Computed values

Measurements on La2Zr2O7 (Fd-3m) find a shear modulus of 94.2 GPa (pyrochlore, ceramic, 298 K, fully dense value, ultrasonic pulse-echo), a Young's modulus of 236.2 GPa (polycrystal, 95.5% dense, pulse-echo) and a Poisson's ratio of 0.28.
Task: estimate the optB86b-vdW result for La2Zr2O7 (Fd-3m).
Answer: G_iso 85.8 GPa, orientation-averaged Young's modulus 219 GPa, polycrystalline Poisson's ratio ν 0.278, C11 272 GPa, C12 111 GPa and C13 111 GPa

In the lab, SrO (Fm-3m) shows a static permittivity of 13.3 (273 K, dielectric measurement at 2 MHz).
Q: What does r2SCAN+D4 give for B1 SrO?
A: The ε(0) is 16.7.

Measurements on Ru3Sn7 (Im-3m) find a volume of 20.46 Å³/atom (293 K, diffraction).
Q: What does LAK give for Ru3Sn7 (Im-3m)?
A: The mean atomic volume is 21.8 Å^3/atom.

Experimentally, Hg3 K2 S8 Sn2 (Aea2) has a = 19.563, b = 9.853, c = 8.467 Å (293 K, diffraction, on the paper's own axes).
Q: What does revPBE give for Hg3 K2 S8 Sn2 (Aea2, #41)?
A: The cell length a is 20.540 Å, the b is 10.242 Å and the cell parameter along the c axis is 9.328 Å.